cubic As₈Zr₇ (Fm3̄m)
functional: r²SCAN+rVV10
rigidity modulus: 67 GPa
modulus of elasticity: 168 GPa

CuMo2SbO8 (C2/c)
functional: DFT-HSE06
calculated bandgap: 1.53 eV

triclinic MoNb₂O₈ (P1), interstitial Cu atom (Cuᵢ)
functional: DFT-r2SCAN
Cu–host binding energy for a single guest atom: -1.28 eV
partial atomic volume of a single added Cu atom: 2.4 Å^3
change in total magnetic moment of the cell on adding one Cu atom: 1 μ_B

rhombohedral Al₂LiO₆Ta (R3), (101̄1) surface plane
functional: DFT-r2SCAN
surface energy: 1.67 J/m2

monoclinic GaMn₂Ni₃ (C2/m), (1 0 0) surface plane, slab: large
functional: DFT-r2SCAN
r²SCAN ΔE_ads(C): 1.90 eV
r²SCAN ΔE_ads(O): -0.47 eV
r2SCAN adsorption energy of C relative to that of O: 2.37 eV

MgSnO3 (R3c)
functional: r²SCAN+rVV10
calculated bandgap: 3.21 eV
experiment: MgSnO3 (phase not stated): optical gap 3.38 eV (film, direct allowed, spray-deposited from 1:1 Mg:Sn solution, annealed at 500 C, Tauc plot)

monoclinic Cu₁₆InLa₇O₃₂ (P2)
functional: DFT-HSE06
D_calc: 6.58 g/cm³
signed distance to the hull of all other phases (positive above): 26 meV/atom

TeO3 (Cmcm)
functional: DFT-HSE06
calculated bandgap: 2.75 eV
experiment: TeO3 (R-3c): band gap 3.1 eV (reanalysis of a published diffuse reflectance spectrum)

hexagonal Ni₂SbTe₂ (P6₃/mmc)
functional: r²SCAN+rVV10
barrier height for layer gliding: 5.03 meV Å⁻²
sliding barrier ΔE_slide (larger value if there are two inequivalent gaps): 5.03 meV Å⁻²

InAs (Pbam)
functional: DFT-r2SCAN
formation energy: -0.35 eV atom⁻¹
experiment: InAs (F-43m): formation enthalpy -57.8 kJ/mol

triclinic Be₂Li₆O₅ (P1̄)
functional: evGW0
calculated bandgap: 8.84 eV

orthorhombic Hg₂K₂Pd (Cmce)
functional: optB86b-vdW
mean atomic volume: 29.9 Å3/atom